When GeO2 (rutile, P42/mnm) is measured, the band gap is 4.6 eV (single crystal, spectroscopic ellipsometry).
Q: What does MGGAC give for alpha-cristobalite GeO2?
A: The computed band gap is 4.79 eV.

Experimentally, unstrained YTaO4 (C2/c) has a band gap of 5.0 eV (transmittance).
Task: estimate the SCAN result for YTaO4 [#36] (under uniaxial strain of +1.5% in the [001] direction).
Answer: computed min. direct gap 4.224 eV

Task: estimate the SCAN result for GaAlNSb [Pmc21].
Answer: computed band gap 0.00 eV

Q: What does r²SCAN give for Si5S6 [#12] (under uniaxial strain of +0.8% in the [100] direction)?
A: The average volume per atom is 18.3 Å3/atom.

Q: What does MACE-MPA-0 (machine-learned potential) give for Co2PdFe4 [I4mm]?
A: The enthalpy of formation is 0.00 eV per atom.

In the lab, Cr3C2 (Pnma) at ambient pressure shows a band gap of 0 eV (metallic, no gap).
Task: estimate the HSE06 result for Cr3C2 [Pnma] (at 4.5 GPa).
Answer: computed band gap 0.00 eV

Q: What does r²SCAN give for MgHgSi2As4 [#39] (remark: doubtful: it includes the strain energy of another functional's geometry)?
A: The enthalpy of formation is -0.20 eV per atom.

Q: What does BEEF-vdW give for Mo2Mn2FeCoGa2 [#115] (remark: doubtful: it includes the strain energy of another functional's geometry)?
A: The enthalpy of formation is -0.03 eV per atom.